DFT results

When Ti4C3N (Pm-3m) is calculated with phonons alone in PBEsol, at 300 K, the electron MFP at 300 K is 10.4 nm.
We ran r2SCAN on In2Ti6H (P-3m1) and found that its V/N is 16.1 Å3/atom.
We ran G0W0 from r²SCAN on anatase (TiO2) (start: r²SCAN) and found that its lowest direct r2SCAN+G0W0 bandgap is 4.03 eV and its minimum direct gap minus fundamental gap from G0W0 on top of r2SCAN is 0.36 eV. When it is measured, the smallest direct gap is 3.98 eV (anatase, experiment quoted from earlier work).
We ran r²SCAN+D4 on NOF3 (Cc) and found that its E_f is -0.58 eV/atom.
We ran GW (G0W0 from r²SCAN) on Li3Y(BO3)2 (P21/c) and found that its calculated energy band gap is 7.85 eV.
We ran HSE06 on Pt3K4 (R-3m) and found that its calculated smallest direct gap is 1.08 eV.
When MoO3 (P21/c) is calculated with r²SCAN+D4, the smallest energy separation to the next band among states near the valence band maximum is 0.00 eV, the lowest hole effective mass in any crystal direction is 2.28 mₑ, the largest principal effective mass of holes is 29.4 mₑ, the splitting between the top two valence bands at the VBM is 0.10 eV and the average effective mass of the heavier carrier is 3.66 mₑ.
We ran r2SCAN on Pd2NiZr (P4/mmm) and found that its electrical resistivity due to phonon scattering at 300 K in the direction of highest conductivity, calculated with r²SCAN is 15.53 μΩ cm, its ratio of the largest to the smallest principal resistivity calculated with r2SCAN is 1.72, its phonon-limited resistivity at 77 K from the Ziman formula (r2SCAN) is 3.56 μΩ cm, its temperature coefficient of the phonon-limited resistivity at 300 K in r2SCAN is 0.357 % per K, its τ_Drude (300 K, r2SCAN) is 35.4 fs and its r2SCAN plasma frequency is 2.53 eV.